CH4MoN2O4 (P2/c): theory against experiment

Volume: calculated: r2SCAN+rVV10 9.87 Å³/atom | lab: 10.04 Å³/atom (100 K, diffraction)